Simulation summary

1. Tl$_2$SnF$_6$ (P$\bar{3}$m1, trigonal): r2SCAN mean clamped-ion dielectric constant 2.726, static refractive index n(0) averaged over directions 1.651, Δn (n$_e$ − n$_o$) -0.036
2. VSiC$_2$ (P3m1, trigonal): PET-MAD-S 1.6 (machine-learned potential) enthalpy of formation -0.1 eV atom⁻¹
3. ordered MgSn$_{0.5}$Si$_{0.5}$O$_3$ (Cc, monoclinic): rigid-ion Morse (force field) Debye temperature derived from elastic moduli 556.6 K
4. CsMn$_2$P$_2$ (I4/mmm, tetragonal), As on the P site (As$_\text{P}$), 10% As doping: PBEsol cell length a 3.757 angstrom, lattice parameter c 14.55 angstrom, average bond length at the dopant site (4 nearest neighbors) 2.361 angstrom, relative variation of the volume per atom 0.735 %
5. schafarzikite-type ZnSb$_2$O$_4$, neutral O vacancy (V$_\text{O}$) (next to 1 Sb and 2 Zn), calculated in a cell of 28 atoms: PBE0@PBE calculated largest gap near E$_F$ 2.469 eV, calculated HOMO-LUMO gap 2.469 eV
6. Fe$_3$Ni (Fm$\bar{3}$m, cubic), neutral Fe vacancy (V$_\text{Fe}$) (next to 4 Fe and 4 Ni), calculated in a cell of 32 atoms: PBEsol electronic density of states near the Fermi level (within about 0.4 eV) 1.064 states/eV per atom, DOS spin polarization near E$_F$ -44.36 %, total magnetic moment per cell 65.31 Bohr magnetons, maximum local spin moment 2.668 Bohr magnetons
7. C14 Laves phase TiFe$_2$ (P6$_3$/mmc, hexagonal), Mo on the Fe site (Mo$_\text{Fe}$) (site 2 of 2), 4.17% Mo doping: PBE cell length a 4.779 angstrom, lattice parameter c 7.786 angstrom, average bond length at the dopant site (6 nearest neighbors) 2.452 angstrom, relative variation of the volume per atom 1.081 %
8. glaserite-type K3NaSe2O8 (P-3m1), Te substituting for Se, 1 in 6: r2SCAN+D3(BJ)-ATM calculated largest gap near E$_F$ 4.109 eV, calculated HOMO-LUMO gap 4.109 eV
9. (100) HfTi$_5$N$_6$ surface (C2/m, monoclinic), 6.5 Å slab: PET-OMat-S (machine-learned potential) surface energy γ 1.3 J m-2
10. chalcopyrite CuInSe$_2$ (I$\bar{4}$2d, tetragonal): PBE (remark: doubtful) G$_{VRH}$ 21.11 GPa, modulus of elasticity (Hill average) 55.96 GPa, C$_{11}$ 69.91 GPa, C$_{12}$ 44.81 GPa, C$_{13}$ 45.10 GPa, C$_{33}$ 70.70 GPa; vs measured: shear modulus = 21.81 GPa (polycrystal, 295 K, from pulse-echo speeds of sound), Young's modulus = 68.8 GPa (chalcopyrite, ultrasound)
11. (110) Heusler LiNi$_2$Sn surface, 6.4 Å slab: PBE surface energy γ 1.1 J m-2
12. (10$\bar{1}$0) K$_3$BrI$_2$ surface (P$\bar{3}$m1, trigonal), 17.2 Å slab: PBE IP 4.6 eV
13. ordered Ga$_{0.5}$Al$_{0.5}$N (P3m1, trigonal), Si on the N site (Si$_\text{N}$) (site 6 of 6), site fraction 1/24: PET-OMat-S (machine-learned potential) ΔE$_{sub}$ 6.2 eV
14. TiVSi4 (P21/m): PBE enthalpy of formation -0.4 eV atom⁻¹
15. Sb2O2BrI (P4mm), sheet, 1 layer: RPBE+D3 (remark: doubtful) IP 6.7 eV
16. Sb$_6$STe$_8$ (C2/m, monoclinic): PET-OMat-S+D3(BJ) (machine-learned potential) G$_{VRH}$ 15.12 GPa, modulus of elasticity (Hill average) 37.96 GPa, Poisson's ratio (Voigt–Reuss–Hill average) 0.256
17. Ga4TeSSe2 (P3m1): PBE+D3 atomic volume 26 Å³ per atom
18. Ta (Im-3m), neutral Ta vacancy, 32-atom cell, from the pure elements: PBE (remark: doubtful: it includes the strain energy of another functional's geometry) E$_{form}$ 2.5 eV; vs measured: Ta (bcc, Im-3m): vacancy formation energy = 2.8 eV
19. Mg$_2$Ag$_3$In$_3$ (P$\bar{6}$m2, hexagonal), neutral interstitial Ag (Ag$_\text{i}$), 24-site supercell, all Δμ = 0 relative to the elemental phases: PBE E$_{form}$ 1.0 eV
20. Cu2AgTaSe4 (P-42m), Mo substituting for Ta, 1 in 4: PBEsol ΔE$_{sub}$ 2.0 eV
21. ordered W$_{0.5}$Mo$_{0.5}$Se$_2$ (Pmma, orthorhombic), ultrathin sheet, 2-layer: r2SCAN+rVV10 effective mass of electrons 0.70 m_e
22. Ga2AlAs2Sb (Imm2), neutral Sb vacancy, 30-atom cell, from the pure elements: PBEsol (remark: doubtful: it includes the strain energy of another functional's geometry) E$_{form}$ 2.6 eV
23. CdSnSi$_2$O$_7$ (C2, monoclinic): MACE-MPA-0 (machine-learned potential) G$_{VRH}$ 60.36 GPa, modulus of elasticity (Hill average) 159.1 GPa, maximum zone-centre vibrational frequency of the computational cell 1027 1/cm, Poisson's ratio (Voigt–Reuss–Hill average) 0.318, polycrystalline longitudinal sound velocity 6.816 km s⁻¹, transverse elastic wave velocity in the polycrystal 3.519 km s⁻¹
24. Mn$_2$SiS$_4$ olivine, Au on the Mn site (Au$_\text{Mn}$) (site 2 of 2), site fraction 1/8: PBE total magnetic moment per cell 34 Bohr magnetons, maximum local spin moment 4.204 Bohr magnetons
25. TiIrO$_4$ (Cmmm, orthorhombic), neutral Ti on the Ir site (Ti$_\text{Ir}$), 24-site supercell, all Δμ = 0 relative to the elemental phases: PBEsol E$_{form}$ -6.7 eV
26. GaSb, Sn on the Sb site (Sn$_\text{Sb}$), site fraction 1/16: PBEsol cell length a 6.107 angstrom, average bond length at the dopant site (4 nearest neighbors) 2.604 angstrom, relative variation of the volume per atom -0.234 %
27. (001) lacunar spinel V$_4$GaS$_8$ surface (F$\bar{4}$3m, cubic), 4.8 Å slab: LDA electronic density of states near the Fermi level (within about 0.2 eV) 0.485 states/eV per atom, DOS spin polarization near E$_F$ 21.64 %, maximum local spin moment 0.674 Bohr magnetons
28. (001) LiGaO$_2$ surface (P4$_1$2$_1$2, tetragonal), 8.0 Å slab: HSE06@PBE IP 7.7 eV
29. CsFeS$_2$ (Imm2, orthorhombic), neutral O interstitial defect (O$_\text{i}$), 32-site supercell, all Δμ = 0 relative to the elemental phases: r2SCAN E$_{form}$ -0.6 eV
30. ordered Ga$_{0.25}$Al$_{0.75}$As$_{0.75}$Sb$_{0.25}$ (R3m, rhombohedral), neutral Ga vacancy (V$_\text{Ga}$), 32-site supercell, all Δμ = 0 relative to the elemental phases: PBE (remark: doubtful: it includes the strain energy of another functional's geometry) E$_{form}$ 2.7 eV
31. Mg2GeSiN4 (I-4): HSE06@PBE calculated largest gap near E$_F$ 4.814 eV, calculated HOMO-LUMO gap 4.814 eV
32. ordered Ga$_{0.5}$Al$_{0.5}$Sb$_{0.5}$P$_{0.5}$ (P3m1, trigonal): PBEsol electronic density of states near the Fermi level (within about 0.4 eV) 0.087 states/eV per atom